Formula, Space group, System, Functional, Remark, Result, measured
Rb₃AuBr₂, "Immm, no. 71", -, PET-OMAD-S (machine-learned potential), without LO-TO splitting, highest phonon wavenumber at q = 0 (without LO–TO splitting) 85 cm⁻¹, -
Sr₂Li₃Al₄Si, "P4̄m2, no. 115", -, r²SCAN, -, ΔEf -0.1 eV per atom, -
ordered In₀.₅Ga₀.₅Bi, "I4̄2d, no. 122", -, PET-MAD-S 1.6 (machine-learned potential), -, ΔEf -0.1 eV per atom, -
Y2C electride, R-3m, -1.6% biaxial strain in the (0001) plane, r²SCAN, without LO-TO splitting, highest phonon wavenumber at q = 0 (without LO–TO splitting) 420 cm⁻¹, -
K2InH5, P4/mmm, -, SevenNet-0 (machine-learned potential), -, incompressibility 17 GPa, -
CsLi₂P, "R3̄m, no. 166", -, PET-OMat-S (machine-learned potential), -, elastic tensor component C44 2.12 GPa; Poisson's ratio (Voigt–Reuss–Hill average) 0.298, -
Cu5InF8, I-4, -, HISS, doubtful, theoretical energy band gap 2.5 eV, -
MgMoN₂, "P6₃/mmc, no. 194", -, HSE, -, volume 9 Å3/atom, "volume = 9.68 Å³/atom (298 K, diffraction)"
CaZn₃Al, "I4mm, no. 107", -, HSE, -, theoretical energy band gap 0.0 eV, -
V₂Sn, "I4/mmm, no. 139", -, r²SCAN, -, electronic density of states near the Fermi level (within about 0.2 eV) 0.636 states/eV per atom; ⟨vF⟩ 3.391 10⁵ m/s; unscreened plasma energy averaged over polarisation directions 3.887 eV; unscreened plasma energy in the basal plane 3.851 eV; unscreened plasma frequency along c 3.959 eV; direction-averaged ρλ 13.07 10⁻¹⁶ Ω m², -
Pb₆ZnSTe₆, "R3m, no. 160", -, HSE, "doubtful: the cells may differ in a second way, such as a distortion that only some of them made, so their differences needn't come from the stated change", volume 32 Å3/atom, -
Cs3RbLi2P2, Pm, -, HSE, -, theoretical energy band gap 1.6 eV, -
Ti₄RuCu, "P4/mmm, no. 123", -, GGA-PBEsol, -, incompressibility 153 GPa, -
InAlSe₃, "R3c, no. 161", -, HLE17, -, theoretical energy band gap 0.5 eV, -
Nb₅Mo, "P4/mmm, no. 123", -, GGA-PBEsol, -, wavenumber of the lowest-lying optical phonon at the Brillouin zone centre (negative if imaginary) 57.08 cm⁻¹; ab-plane electron-phonon resistivity at 300 K 13.32 μΩ cm; e-ph resistivity at 300 K (I ∥ c) 16.17 μΩ cm; electron-phonon coupling constant λ 0.830; mean free path le of conduction electrons at 300 K 4.235 nm, -
BaCaLa₂Rh, "P4/mmm, no. 123", -, GGA-PBEsol, -, electronic density of states near the Fermi level (within about 0.2 eV) 1.146 states/eV per atom; VRH shear modulus G 15.92 GPa; Hill-averaged Young's modulus 41.07 GPa; elastic tensor component C11 66.68 GPa; elastic tensor component C12 23.37 GPa; elastic tensor component C13 16.00 GPa, -
RbCdIrI2Br2Cl2, P1, -, r2SCAN+D3(BJ)-ATM+SOC, -, theoretical energy band gap 1.9 eV, -
CaY₂S₃O, "Cm, no. 8", -, vdW-DF2, -, theoretical Eg^dir 2.649 eV, -
Cd₅OS₄, "I4̄m2, no. 119", -, HSE, -, theoretical Eg^dir 1.711 eV, -
Ba3SrNb2O9, P-3m1, +2% uniaxial strain along [11-20], DD-RSH-CAM, -, theoretical energy band gap 5.6 eV, -
ordered Sc₀.₆₂₅In₀.₃₇₅N, "R3̄m, no. 166", -, AM05, -, theoretical Eg^dir 1.733 eV, -
CsRbLa2O4, P-6m2, -, HSE, -, theoretical Eg^dir 4.436 eV, -
VGa, "Cmmm, no. 65", -, DFT-LDA, -, wavenumber of the lowest-lying optical phonon at the Brillouin zone centre (negative if imaginary) 182.5 cm⁻¹, -
MgPd5, Cmmm, -1.2% biaxial strain in the (001) plane, rMS-RPBEl, -, volume 15 Å3/atom, -